Computed values

- Ti2RuFeO6 [Cm]: BLYP theoretical band gap 0.0 eV
- strontium tungsten oxide (SrWO$_4$) [I4$_1$/amd, #141]: DD-r2SCANH theoretical smallest direct gap 7.878 eV
- molybdenum(IV) oxide (MoO$_2$) [R3m, #160]: vdW-DF-cx bulk modulus 102 GPa
- La$_2$CdZnP$_2$O$_2$ [P$\bar{4}$m2, #115]: HSE06 mean electron effective mass 0.27 electron masses
- FeCo$_3$Pd$_3$ [Imm2, #44]: EAM (force field) bulk modulus 182 GPa
- nickel (Ni) [Fm$\bar{3}$m, #225], (110) plane strained biaxially by +1.5%: PBEsol density of states within about 0.2 eV of the Fermi level 1.716 states/eV per atom, mean Fermi velocity 2.748 10⁵ m/s, spin polarisation near the Fermi level -80.22 %, largest spin moment on one atom 0.621 μB, magnetocrystalline anisotropy (positive for an easy axis) 0.028 meV/atom, magnetocrystalline anisotropy per volume (positive for an easy axis) 0.426 MJ/m³ [measured: unstrained Ni (Fm-3m): ordered moment 0.6 μB (for Ni, reduced to saturation at 0 K); unstrained Ni (fcc, Fm-3m): magnetic anisotropy constant -0.005 MJ/m³ (298 K, K1)]
- AgZn$_5$ [Cmmm, #65], biaxially strained by +2.4% in the (001) plane, cell otherwise fixed: r2SCAN mean distance to the nearest neighbour 2.732 Å, shortest distance from Zn to its first shell of neighbours 2.718 Å, longest distance from Zn to its first shell of neighbours 2.873 Å
- Hg$_2$ZnSb$_2$ [P3m1, #156], (0001) plane strained biaxially by -1%: PET-OMAD-S (machine-learned potential) volume 25 Å³ per atom
- In$_4$Bi [P$\bar{3}$m1, #164], sheared by +1.2% between the [0001] and [11$\bar{2}$0] axes: PBEsol reflectance at 589 nm 86.73 %, refractive index at 589 nm 1.531, extinction coefficient at 589 nm 6.304, refractive index at 193 nm 0.150, extinction coefficient at 193 nm 1.896
- Al$_2$B$_2$P$_3$As [P3m1, #156]: PET-MAD-S 1.6 (machine-learned potential) elastic constant C44 55.07 GPa, Poisson's ratio (Hill average) 0.229, Vickers hardness (empirical estimate) 10.22 GPa, longitudinal speed of sound in a polycrystal 7.894 km/s, transverse speed of sound in a polycrystal 4.683 km/s, elastic Debye temperature 608.0 K
- TaNb$_3$Co$_8$Al$_4$ [Pm$\bar{3}$m, #221]: PBEsol density of states within about 0.4 eV of the Fermi level 0.530 states/eV per atom, spin polarisation near the Fermi level 9.43 %, largest spin moment on one atom 0.992 μB
- Y3Pt2Ag3 [P-62m]: r2SCAN volume 22 Å³ per atom